SnNbS2 (P63/mmc)
functional: optB86b-vdW
V/N: 21 Å^3/atom
lab value: volume = 20.78 Å³/atom (diffraction)

BaCa3Hg4 (P4/mmm)
functional: r2SCAN
V/N: 29 Å^3/atom

AuRa (#225)
functional: r2SCAN
theoretical density: 8.86 g/cm³
cohesive energy: 3.15 eV atom⁻¹
electronic DOS g(E$_F$): 0.558 per eV per atom

alpha-strontium monouranate
functional: r2SCAN+rVV10
total magnetic moment per atom: 0.0 μB/atom

metaboric acid (#166)
functional: HSE06
calculated electronic band gap: 9.8 eV

PdMgAs (#216)
functional: PBEsol
electron-phonon resistivity at 300 K along the direction of highest conductivity: 20.17 uOhm cm
ratio of the largest to the smallest principal resistivity: 1.00
phonon-limited electrical resistivity at 77 K from the Ziman formula: 3.82 uOhm cm
temperature coefficient of the phonon-limited resistivity at 300 K: 0.35 % per K
Drude relaxation time at 300 K: 7.0 fs
plasma frequency (PBEsol): 5.88 eV

BaPtSi3 (I4mm)
functional: isotropic Eliashberg theory in r2SCAN
isotropic Eliashberg T$_c$ (r2SCAN): 2.2 K
lab value: superconducting temperature = 2.25 K (BaNiSn3 type)

Bi$_2$BaLi$_2$ (#139)
functional: r2SCAN
total magnetic moment per atom: 0.0 μB/atom

Ga$_3$Pt$_5$ (#65)
functional: r2SCAN
V/N: 15 Å^3/atom
lab value: volume = 14.74 Å³/atom (diffraction)

Au$_2$Ba$_5$O$_8$ (#139)
functional: r2SCAN
highest hole effective mass in any crystal direction: 2.41 m_e
energy separation between the highest and second-highest valence bands at the VBM k-point: 0.02 eV
smallest splitting between the lowest and next conduction bands near the conduction band minimum: 0.82 eV
minimum splitting between the top two valence bands near the VBM: 0.01 eV
energy separation between the CBM and the opposite-spin conduction band edge: 0.00 eV
depth of the highest opposite-spin valence state below the valence band maximum: 0.00 eV

Sn$_4$Rh (#152)
functional: r2SCAN
theoretical density: 8.23 g/cm³
energy relative to the most stable decomposition products: 25 meV atom⁻¹
cohesive energy: 3.92 eV atom⁻¹
electronic DOS g(E$_F$): 0.35 per eV per atom

GaInCdSe$_4$ (#82)
functional: r2SCAN+rVV10
V/N: 27 Å^3/atom

MgNiPdSn (F-43m)
functional: linear response in PBEsol
dimensionless e-ph coupling constant: 0.43

Ga$_2$Pd (#225)
functional: r2SCAN
theoretical density: 7.87 g/cm³
cohesive energy: 3.69 eV atom⁻¹
electronic DOS g(E$_F$): 0.35 per eV per atom

wurtzite BeS (P63mc)
functional: HSE06
calculated electronic band gap: 4.6 eV
lab value: BeS (F-43m): band gap = 5.5 eV

NaLiTa2N4 (R-3m)
functional: DD-r2SCANH with spin-orbit coupling
calculated electronic band gap: 2.3 eV